{"formula": "AlBN₂", "sg": "Cmm2", "xc": "rev-vdW-DF2", "calculated minimum direct band gap [eV]": 2.440}
{"formula": "MgCdPb₂O₄", "sg": "Pm", "xc": "MACE-MPA-0 (machine-learned potential)", "ΔE_f [eV per atom]": -1.52}
{"formula": "RhPtAl₂", "sg": "C2/m", "xc": "PET-OMat-S (machine-learned potential)", "lowest optical-branch frequency at the BZ center (negative for an imaginary mode) [cm⁻¹]": 99.04}
{"formula": "RhCuAl4", "sg": "P4/mmm", "case": "at 5 GPa", "xc": "r2SCAN meta-GGA", "calculated band gap E_g [eV]": 0.00}
{"formula": "Au2WS4", "sg": "P-42m", "case": "+3% uniaxial strain along [110], other dimensions held", "xc": "PBE+D3(BJ)", "remark": "doubtful", "mean electronic dielectric constant ε_∞": 7.011, "mean long-wavelength refractive index": 2.648}
{"formula": "ordered Ge₀.₁Si₀.₉", "sg": "I4̄m2", "case": "-0.8% [100] uniaxial strain", "xc": "DFT (PBEsol)", "hole effective mass m_h* harmonically averaged over directions [m_e]": 0.207, "energy relative to the unstrained structure [meV/atom]": 0.654, "σ_uniaxial (tensile > 0) [GPa]": -1.272}
{"formula": "cubic perovskite BaSnO₃", "experiment": "Poisson's ratio = 0.22 (ceramic, 298 K, 95% dense, derived from measured E and G), longitudinal speed of sound = 6373 m/s (cubic, ceramic, ultrasonic pulse-echo), transverse speed of sound = 3333 m/s (cubic, single crystal, 298 K), Debye temperature = 522 K (cubic, ceramic, from elastic constants, about 95% dense, ultrasonic pulse-echo)", "xc": "DFT (PBE)", "ν (Hill average)": 0.229, "longitudinal sound speed in the polycrystalline material [km s⁻¹]": 6.029, "transverse acoustic velocity v_T in polycrystalline form [km s⁻¹]": 3.573, "Debye temperature Θ_D from the average sound velocity [K]": 482.4}
{"formula": "AgCu₂Al₃", "sg": "P2/m", "case": "sheared by +1.5% between the [100] and [010] axes", "xc": "r2SCAN meta-GGA", "average nearest-neighbour interatomic distance [Å]": 2.601, "min. Ag–1NN distance [Å]": 2.634, "longest center-to-vertex distance in the Ag coordination polyhedron [Å]": 2.841}
{"formula": "PbAl₂ZrO₆", "sg": "R32", "xc": "DFT (PBE)", "conduction-band effective mass [m_e]": 1.39}
{"formula": "TaWSe₄", "sg": "P6̄m2", "case": "(0001) in-plane biaxial strain of +0.5%", "xc": "r2SCAN meta-GGA", "DOS near E_F (about ±0.2 eV) [states/eV per atom]": 0.411}
{"formula": "cubic perovskite PbTiO₃", "case": "at 16 GPa", "experiment": "PbTiO3 (P4mm) at ambient pressure: volume = 12.67 Å³/atom (158 K, diffraction)", "xc": "DFT (PBE)", "V/N [A^3/atom]": 11.6}
{"formula": "C54 TiSi₂", "experiment": "volume = 14.14 Å³/atom (diffraction)", "xc": "DFT (PBEsol)", "V/N [A^3/atom]": 13.8}
{"formula": "CoIn₂Ni", "sg": "P4/mmm", "xc": "MACE-MPA-0 (machine-learned potential)", "elastic constant C44 [GPa]": 71.67}
{"formula": "FeCrO4", "case": "sheet", "xc": "DFT (PBEsol)", "ΔE_f [eV per atom]": -1.47}
{"formula": "ordered Hf₀.₅Zr₀.₅O₂", "sg": "I4̄m2", "xc": "DFT-LDA", "V/N [A^3/atom]": 13.7}
{"formula": "RbCsGeF6", "sg": "P3m1", "xc": "DFT (PBE)", "calculated minimum direct band gap [eV]": 5.837}